1. rock-salt silver fluoride (space group Fm-3m, cubic), -2.4% uniaxial strain parallel to [001]: GGA-PBEsol calculated band gap 0.00 eV [expt.: unstrained AgF (rocksalt, Fm-3m): band gap = 2.8 eV (indirect)]
2. PtRh (space group R-3m, rhombohedral), under biaxial strain of +1.6% in the (0001) plane: GGA-PBEsol calculated band gap 0.00 eV
3. Pb2SSe, sheet, +2% biaxial strain in its plane: HSE06@PBE calculated band gap 1.86 eV
4. InSc5N6 (space group C2/m, monoclinic): r2SCAN meta-GGA calculated band gap 0.90 eV
5. cassiterite (tin dioxide), -1.5% uniaxial strain parallel to [001]: GGA-PBE calculated band gap 1.06 eV [expt.: SnO2 (P42/mnm): band gap = 3.5 eV (n-type electrode)]
6. GaInSSe (space group R3m, rhombohedral), -3% uniaxial strain parallel to [11-20]: PBE+D3 calculated band gap 1.10 eV
7. Pt2Sb (space group P4/nmm, tetragonal): GGA-PBEsol calculated band gap 0.00 eV
8. W3NbS8 (space group Pmm2, orthorhombic), under biaxial strain of +1.2% in the (010) plane: r2SCAN+D3(BJ) calculated band gap 0.00 eV
9. Ga5InP3As3 (space group Pm, monoclinic), +3% uniaxial strain parallel to [001]: PBE0@PBE calculated band gap 1.96 eV
10. Ga3P2As (space group P3m1): r2SCAN meta-GGA calculated band gap 1.63 eV
11. hafnium titanate (space group I-4m2, tetragonal), under biaxial strain of +0.8% in the (001) plane: HSEsol calculated band gap 3.68 eV [expt.: HfTiO4 (orthorhombic, Pbcn): optical gap = 3.42 eV (nanostructure, nanocrystalline sputtered film, allowed indirect transition, optical transmission)]
12. PbSi5C6 (space group P3m1, trigonal), under biaxial strain of -1.2% in the (0001) plane: GGA-PBE (remark: doubtful: the gap is so narrow that the bands may be crossed or inverted) calculated band gap 0.06 eV
13. zinc-blende ZnS, under biaxial strain of +3% in the (001) plane: DFT-LDA calculated band gap 1.54 eV [expt.: unstrained ZnS (β, F-43m): band gap = 3.54 eV (300 K)]
14. Ge3SSeTe (space group Cm, monoclinic), +1.6% uniaxial strain parallel to [001]: optB88-vdW calculated band gap 0.16 eV
15. Ge5SiN8 (space group Pm), -3.6% biaxial strain in the (001) plane: DFT-LDA calculated band gap 2.73 eV
16. titanium orthosilicate (space group Cmmm, orthorhombic), under biaxial strain of +1% in the (001) plane: GW (G₀W₀@PBEsol) calculated band gap 2.90 eV
17. copper indium diselenide (space group P-4m2, tetragonal), +2% uniaxial strain parallel to [001]: HSE06 hybrid DFT calculated band gap 0.58 eV [expt.: unstrained CuInSe2 (I-42d): band gap = 1.01 eV]
18. RuHfSn2O6 (space group I4/m, tetragonal): GGA-PBEsol calculated band gap 0.00 eV
19. W2ZnCdO8 (space group P2, monoclinic), -1.2% uniaxial strain parallel to [100]: GGA-PBEsol calculated band gap 2.85 eV
20. BiSb3Se2Te4 (space group Pm): GW (G₀W₀@PBE) (remark: doubtful: the step to a band edge, which was taken from another method's bands, may not hold here) calculated band gap 0.00 eV
21. InGaAlP3 (space group P3m1): HSE06 hybrid DFT calculated band gap 2.04 eV
22. tungsten trioxide (space group Pm-3m, cubic): GGA-PBE calculated band gap 0.67 eV [expt.: WO3 (phase not stated): band gap = 2.7 eV (indirect, approximate)]
23. Mo2WTaSe8 (space group Cm, monoclinic), +0.75% uniaxial strain parallel to [010]: GFN1-xTB (tight binding) calculated band gap 0.00 eV
24. Ni20B6Sn3 (space group Fm-3m, cubic), -1.5% uniaxial strain parallel to [111]: GGA-PBEsol calculated band gap 0.00 eV
25. Zn2STe (space group P3m1): r2SCAN meta-GGA calculated band gap 0.74 eV [expt.: ZnS0.5Te0.5 (alloy): band gap = 2.36 eV]
26. Al2ZnNiBe2 (space group Pm, monoclinic), pressurized to 12 GPa: GGA-PBEsol calculated band gap 0.00 eV
27. Ga3PAsSb (space group Cm, monoclinic): GW (G₀W₀@PBE) calculated band gap 0.93 eV
28. Ge2As2Te5 (space group P-3m1, trigonal), uniaxial [11-20] strain of +3%, laterally clamped: PBE0@PBE (remark: doubtful: the step to a band edge, which was taken from another method's bands, may not hold here) calculated band gap 0.98 eV
29. MoCaSr2O6 (space group Fm-3m, cubic): PW91 calculated band gap 2.04 eV [expt.: MoCaSr2O6 (P21/c): band gap = 2.7 eV (powder, diffuse reflectance)]
30. InGa3Al2N6 (space group Cm), -1% biaxial strain in the (001) plane: optB88-vdW calculated band gap 1.72 eV
31. AlGa7Sb8 (space group Pmm2, orthorhombic), under biaxial strain of -1.6% in the (001) plane: HSE06@PBE calculated band gap 0.90 eV
32. CsCl-type cesium iodide (space group Pm-3m, cubic), pressurized to 1.5 GPa: GW (G₀W₀@LDA) calculated band gap 5.85 eV [expt.: CsI (Pm-3m) at ambient pressure: band gap = 6.2 eV]